How well do first-principles methods describe Bi2SnTe4 (R-3m)?

Formation energy
- calculated, SCAN+rVV10: -0.173 eV/atom
- calculated, HSE06: -0.266 eV/atom
- calculated, HSEsol: -0.26 eV/atom
- calculated, LDA: -0.248 eV/atom
- calculated, r2SCAN: -0.273 eV/atom
- calculated, vdW-DF3-opt2: -0.25 eV/atom
- calculated, vdW-DF-cx: -0.238 eV/atom
- calculated, optB86b-vdW: -0.261 eV/atom
- calculated, rev-vdW-DF2: -0.254 eV/atom
- calculated, PBE: -0.259 eV/atom
- calculated, rVV10: -0.253 eV/atom
- calculated, HSE06+D3: -0.274 eV/atom
- calculated, r²SCAN+rVV10: -0.276 eV/atom
- lab: -170.5 kJ/mol, or -0.2524 eV/atom (formation enthalpy, 298 K, EMF)

Lattice constant c
- calculated, r²SCAN+rVV10: 42.35 Å
- calculated, rev-vdW-DF2: 41.85 Å
- lab: 41.623 Å (powder X-ray diffraction at room temperature)
- lab: 41.604 Å (GeAs2Te4 structure type, septuple layers, 300 K, powder x-ray diffraction)
- lab: 41.606 Å (trigonal)

Lattice constant a
- calculated, r²SCAN+rVV10: 4.414 Å
- calculated, rev-vdW-DF2: 4.444 Å
- lab: 4.395 Å (trigonal)
- lab: 4.403 Å (300 K, powder XRD)
- lab: 4.404 Å (trigonal)
- lab: 4.404 Å (powder X-ray diffraction at room temperature)

Bulk modulus
- calculated, r²SCAN+rVV10: 32 GPa
- lab: 35 GPa (synchrotron powder XRD in a diamond anvil cell)